DFT results

compound	symmetry	case	theory	remark	result	measured
CsMoReO7	Cc	(001) surface	r2SCAN+U+rVV10	perhaps lowered by a distortion	surface energy per unit area 0.71 J m⁻²	-
Ba3Sc2Te2O12	Pn-3m	-	r²SCAN	-	atomic volume 14.1 Å³ per atom	-
monoclinic Li<sub>4</sub>Ca<sub>3</sub>Si<sub>2</sub>N<sub>6</sub>	C2/m	-	an estimate of Ce³⁺'s light (r2SCAN+U ΔSCF and a learned potential's force constants, scaled to measurement)	-	estimated Ce³⁺ 5d–4f photoluminescence (PL) energy 1.37 eV	-
Ce3ZrO8	Pm-3m	-	r²SCAN	-	G-modulus 84 GPa; Young's modulus of elasticity 221 GPa	-
trigonal Bi<sub>2</sub>TeS<sub>2</sub>	P321	-	rev-vdW-DF2	-	D<sub>calc</sub> 6.71 g/cc; E<sub>hull</sub> (compound itself excluded from the hull) 32 meV per atom	-
trigonal PdHfS<sub>2</sub>	P3m1	-	r²SCAN	-	incompressibility 103 GPa	-
tetragonal NbIr	P4/mmm	-	r²SCAN	-	D<sub>calc</sub> 14.95 g/cc; E<sub>hull</sub> (compound itself excluded from the hull) -2 meV per atom; atomization energy per atom 7.34 eV per atom; density of states at the Fermi level 0.77 per eV per atom	density = 15.2 g/cm³ (L1_0)
orthorhombic Zr<sub>6</sub>GeBiN<sub>2</sub>	Pmmn	-	PBEsol	-	net spin moment 0.00 μ_B/atom	-
monoclinic PbVO<sub>3</sub>(OH)	Pc	-	r2SCAN+rVV10	-	incompressibility 30 GPa	-
hexagonal Sc<sub>2</sub>Co<sub>3</sub>Si(10-12) surface	P6<sub>3</sub>/mmc	-	RPBE	-	RPBE ΔE<sub>ads</sub>(*N) -1.30 eV	-
rhombohedral NaHfTi<sub>2</sub>N<sub>4</sub>	R3m	-	r²SCAN	-	net spin moment 0.00 μ_B/atom	-
trigonal BaBi<sub>4</sub>Te<sub>4</sub>	P-3m1	-	r2SCAN+rVV10	-	E<sub>form</sub> -0.57 eV per atom	-
chalcopyrite MgSnAs<sub>2</sub>	-	interstitial H atom	r²SCAN	-	ΔV<sub>rel</sub>(H_i) 14.3 Å^3; net spin moment change of the simulation cell after inserting one hydrogen atom 0.00 μB	-
orthorhombic LaYAl<sub>2</sub>O<sub>6</sub>	Pbcm	-	r²SCAN	-	incompressibility 200 GPa	-
MgBe4Se2S3	Imm2	-	r2SCAN+rVV10	-	computed energy gap 3.05 eV	-
tetragonal BeZnP<sub>4</sub>(001) surface	P4<sub>1</sub>	-	r²SCAN	-	surface energy per unit area 0.71 J m⁻²	-
SnSiF6	R-3	-	HSE06	-	computed energy gap 6.11 eV	-
SnCaN₂	P6₃/mmc, no. 194	-	HSE06	-	computed energy gap 2.77 eV	SnCaN2 (R-3m): band gap = 2.3 eV (UV-vis diffuse reflectance)
monoclinic SrCa<sub>2</sub>GeS<sub>4</sub>	Pm	-	r²SCAN	-	hydrogenic donor ionization energy E<sub>D</sub> 33.2 meV; a<sub>B</sub>* of a hydrogen-like donor 16.9 Å; static relative permittivity ε<sub>r</sub> screening a point charge 12.6	-
tetragonal Nb<sub>5</sub>Ge<sub>3</sub>	-	-	MS2	-	E<sub>form</sub> -0.59 eV per atom	-
CaPdAl6	P4/mmm	(001) surface	r²SCAN	-	surface energy per unit area 1.12 J m⁻²	-
monoclinic titanium trisulfide	P2<sub>1</sub>/m	-	r2SCAN+rVV10	-	G-modulus 27 GPa; Young's modulus of elasticity 68 GPa	-
trigonal Fe<sub>3</sub>Al<sub>2</sub>O<sub>2</sub>N	P-3m1	-	r²SCAN	-	computed energy gap 0.00 eV	-
Ge2SeS	R3m	-	r2SCAN+rVV10	-	atomic volume 21.7 Å³ per atom	-